DFT results

r2SCAN gives intermetallic U2IrZn3 (Cmcm, #63) (remark: the magnetic order is undecided) a maximum on-site magnetic moment of 2.42 μ_B, a magnetisation μ0M of 0.15 T, a spin polarization ratio at the Fermi energy (absolute value) of 20 % and an energy by which FM order is favored over the best competing order of -38 meV per magnetic atom.

r2SCAN gives WTc4 (I4/m) an incompressibility of 315 GPa.

r2SCAN predicts that intermetallic TiW2Ni (Pmm2, #25) has a density of 13.32 g/cm^3, a ΔE vs. competing phases of 82 meV per atom, a cohesive energy (E_coh) of 6.46 eV/atom and a DOS at the Fermi level of 0.65 per eV per atom.

r2SCAN predicts that AlB (aluminum boride) (Im-3, #204) has a net magnetic moment μ of 0.00 μB per atom.

r2SCAN gives La4Mo6O19 (lanthanum molybdenum oxide) (I23, #197) a density of 6.44 g/cm^3, a ΔE vs. competing phases of 8 meV per atom, a cohesive energy (E_coh) of 6.31 eV/atom and a DOS at the Fermi level of 0.09 per eV per atom.

PBEsol predicts that intermetallic WMoFe2 (R3m, #160) has a density of 12.78 g/cm^3, a ΔE vs. competing phases of 10 meV per atom and a DOS at the Fermi level of 0.88 per eV per atom.

r2SCAN gives Ti2Ge3 (titanium germanide) (Pmmn, #59) (no spin) a density of 6.48 g/cm^3, a cohesive energy (E_coh) of 4.69 eV/atom and a DOS at the Fermi level of 0.422 per eV per atom.

r2SCAN+rVV10 predicts that intermetallic PaSn (Immm, #71) has a density of 9.62 g/cm^3, a ΔE vs. competing phases of 257 meV per atom, a cohesive energy (E_coh) of 5.22 eV/atom and a DOS at the Fermi level of 1.17 per eV per atom.

r2SCAN predicts that intermetallic Mn4RhAl (Amm2, #38) has an E_form of -0.33 eV/atom.

r2SCAN+rVV10 gives orthorhombic GeSe an E_form of -0.22 eV/atom. Experimentally, it has a formation enthalpy of -50.3 kJ/mol, or -0.261 eV/atom (298.15 K, fluorine combustion calorimetry).

r2SCAN predicts that Mn2CuAl3 (P-3m1) (no spin) has a cell volume per atom of 12.2 Å3/atom.

r2SCAN+U predicts that Li4Mn8Fe3AlO16 (Pm, #6) has a density of 3.94 g/cm^3 and a ΔE vs. competing phases of 15 meV per atom.

r2SCAN gives Ca4As2Te (I-42d, #122) a density of 3.85 g/cm^3, a ΔE vs. competing phases of -5 meV per atom and a cohesive energy (E_coh) of 3.87 eV/atom.

r2SCAN predicts that Zr2TiN4 (zirconium titanium nitride) (Pnma, #62) has a theoretical band-gap energy of 0.36 eV.

r2SCAN gives HP3-SiS2 (no spin) a cell volume per atom of 22.4 Å3/atom. In experiments on SiS2 (I-42d), the volume is 21.34 Å³/atom (diffraction).

r2SCAN+rVV10 predicts that Pd2SeS (Pmc21, #26) has an E_form of -0.42 eV/atom.

r2SCAN gives NbMnSi (niobium manganese silicide) (P-62m, #189) an incompressibility of 158 GPa.

r2SCAN+rVV10 predicts that Tl2Sb4Te (R-3m, #166) has a cell volume per atom of 32.2 Å3/atom.

r2SCAN gives intermetallic Ba2LaAg2 (Cmmm, #65) a density of 5.64 g/cm^3, a ΔE vs. competing phases of 52 meV per atom, a cohesive energy (E_coh) of 2.91 eV/atom and a DOS at the Fermi level of 0.98 per eV per atom.

r2SCAN gives SrCuS2O6 (P21, #4) a net magnetic moment μ of 0.00 μB per atom.

r2SCAN gives FeNi3Ge4 (iron nickel germanide) (R3, #146) a modulus of elasticity in shear of 59 GPa and a Young's modulus (Y) of 154 GPa.

r2SCAN predicts that Cu3AlO6 (copper aluminum oxide) (R-3m, #166) has a theoretical lowest direct bandgap of 1.20 eV.

r2SCAN+U predicts that Ac4NiMn3O12 (actinium nickel manganese oxide) (C2/m, #12) has a net magnetic moment μ of 0.65 μB per atom.

r2SCAN+U+rVV10 gives NiW2O7 (nickel tungsten oxide) (P21, #4) a density of 8.09 g/cm^3 and a ΔE vs. competing phases of 101 meV per atom.

r2SCAN predicts that Co5Si3 (cobalt silicide) (P63/mcm, #193) has a modulus of elasticity in shear of 89 GPa and a Young's modulus (Y) of 231 GPa.

r2SCAN+rVV10 predicts that Nb2MoO7 (P1) has a density of 5.59 g/cm^3, a ΔE vs. competing phases of 53 meV per atom, a cohesive energy (E_coh) of 6.60 eV/atom and a DOS at the Fermi level of 0.09 per eV per atom.

PBEsol+DMFT at 600 K with a fixed double counting gives MnPd2Al6 (I4/mmm) (double counting: fixed, bands: pbesol, kelvin: 600) a smaller of the magnetic-ion shares of the valence and conduction band edge states in DMFT, taken as 0 when no gap exists or a wide band sets it of 0.00 %.

r2SCAN+D4 predicts that SbAs (R-3m, #166) has an E_form of 0.01 eV/atom.

r2SCAN gives CaCuNiTe3 (calcium copper nickel telluride) (P1, #1) a net magnetic moment μ of 0.00 μB per atom.

r2SCAN+rVV10 gives Mg3O2S (C2/m, #12) a theoretical band-gap energy of 3.57 eV.

HSE06 gives cubic BaZrO3 a theoretical lowest direct bandgap of 4.97 eV. Measurements on it find a smallest direct gap of 4.89 eV (cubic perovskite, UV-visible transmittance).

r2SCAN+U gives NaVO(AsO4) (P21/c, #14) a maximum on-site magnetic moment of 0.73 μ_B, a magnetisation μ0M of 0.00 T and an energy by which FM order is favored over the best competing order of -2 meV per magnetic atom.